First-principles data

Formula  Space group  Case  experiment  Method  Remark  Result
tin carbide (SnC)  P-6m2  -  -  LDA  without LO-TO splitting  top zone-centre optical mode 740 cm-1
1T-tin diselenide  P-3m1  uniaxial strain ε = -2.25% along [1-100]  unstrained SnSe2 (1T layered hexagonal (trigonal), P-3m1): band gap 1.0 eV (optical absorption)  GLLB-SC  -  calculated electronic band gap 0.8 eV
In3GaAs2Sb2  Cm  +2.4% biaxial strain in the (010) plane, other dimensions held  -  GGA-PBEsol  -  strain energy 11.34 meV per atom; mean in-plane normal stress in the tension-positive convention 2.641 GPa
InGaTe2  P4/mmm  -  -  PBEsol+D3(BJ)  -  atomic volume 26 Å^3/atom